At the r2SCAN level, the hexagonal MoRu(11-20) surface (P-6m2) (4.1 Å slab) shows an electron work function of 3.97 eV. According to PBEsol, the (11-20) surface of CdHgBe2S4 (P3m1) (5.6 Å film) has an average distance from each atom to its closest neighbor of 2.198 angstrom, a z_max − z_min of the slab's atomic positions of 4.499 angstrom and a minimum interatomic distance of 2.011 angstrom. At the PBE level, a substitutional Sb impurity at the Sn site (next to 5 S and 1 Se) in a sheet of TiSn3S7Se (11.1% Sb substitution) shows a calculated largest gap near EF of 0.378 eV and a calculated E_LUMO − E_HOMO of 0.000 eV. According to PBEsol, the (100) surface of HfZrC (Pmn21) (6.6 Å film) (remark: doubtful: it includes the strain energy of another functional's geometry) has a γ_surf of 2.68 J m-2. At the PET-OMat-S (machine-learned potential) level, orthorhombic Ta4Nb4C7P (Imm2) shows an E_form of -0.21 eV/atom. According to r2SCAN, orthorhombic KMnFeAs2 (Cmme) (remark: doubtful: it includes the strain energy of another functional's geometry) has an E_form of -0.32 eV/atom. According to LDA, the Heusler Co2MnSi(110) surface (3.9 Å slab) (remark: doubtful: it includes the strain energy of another functional's geometry) has a γ_surf of 2.66 J m-2. At the optB88-vdW level, Bi substituting for Te (next to 3 Pt) in HfPtSe2Te2 (P3m1) (1 in 8) (remark: doubtful: it includes the strain energy of another functional's geometry) shows an energy of substitution of 0.72 eV. At the HSE06@PBE level, the orthorhombic Al3NPAs(010) surface (Imm2) (7.4 Å slab) shows an ionisation energy of 5.21 eV. At the HSE06@PBE level, a sheet of Ge2SSe (Pmc21) (4 layers) shows a calculated VBM–CBM gap of 1.25 eV. When bulk Ge2SSe (alloy, Pnma) is measured, the band gap is 1.38 eV (polarised absorption and photoreflectance). At the PBE+D3(BJ) level, Zn substituting for In (site 2 of 4) in In4Se3S (P3m1) (1 in 16) shows an energy of substitution of 0.62 eV. According to PET-MAD-S 1.6 (machine-learned potential), monoclinic Au4Pb2As2PSb (Cm) has an E_form of 0.02 eV/atom. At the PBE+D3(BJ) level, the orthorhombic GaAlN2(010) surface (Pmc21) (10.9 Å slab) shows an ionisation energy of 5.83 eV. According to HSE06+D3(BJ), the monoclinic PbZnO2(010) surface (P21/m) (9.2 Å slab) (remark: doubtful: the cells may differ in a second way, such as a distortion that only some of them made, so their differences needn't come from the stated change) has a conduction band minimum below the vacuum level of 2.44 eV. At the rev-vdW-DF2 level, orthorhombic germanium monosulfide (Pnma) shows a V/N of 20.9 A^3/atom. In the lab, it shows a volume of 20.54 Å³/atom (diffraction). According to SevenNet-l3i5 (machine-learned potential), the monoclinic gallium(III) oxide(001) surface (22.6 Å slab) has a γ_surf of 0.99 J m-2. At the LDA level, the (11-20) surface of AuCu2 (P-3m1) (5.4 Å film) shows a DOS within ~0.2 eV of EF of 0.368 states/eV per atom. At the PBEsol level, a substitutional Sr impurity at the Th site (14-fold site) in tetragonal Th3Al2 (P4/mbm) (site fraction 1/18) (remark: doubtful: the cell's symmetry or starting geometry may have kept it from a lower structure) shows an energy of substitution of 0.83 eV. At the PBEsol level, I substituting for Te in Cd3SSeTe (P3m1) (1 in 4) shows a cell length a of 4.354 angstrom, a unit-cell parameter c of 10.76 angstrom, an average bond length at the dopant site (4 nearest neighbors) of 2.990 angstrom and a ΔV_atom/V_atom of 1.708 %. According to MACE-MPA-0 (machine-learned potential), the (11-20) surface of IrPtAl3 (P3m1) (8.4 Å film) has a γ_surf of 1.46 J m-2. According to r2SCAN, the trigonal In2AlP3(10-10) surface (P-3m1) (6.6 Å slab) has a conduction band minimum below the vacuum level of 4.17 eV. At the PBEsol level, the (110) surface of TaTiC2 (P4/mmm) (10.9 Å film) shows a γ_surf of 1.83 J m-2. According to PBEsol, the rhombohedral PdPtTe2(11-20) surface (R3m) (8.0 Å slab) has a γ_surf of 0.80 J m-2. At the SCAN level, a neutral Ge vacancy (site 2 of 2) in Sn3CGe2 (P3m1) (24-atom cell, from the pure elements) (remark: doubtful: it includes the strain energy of another functional's geometry) shows a formation energy E_f of 0.78 eV.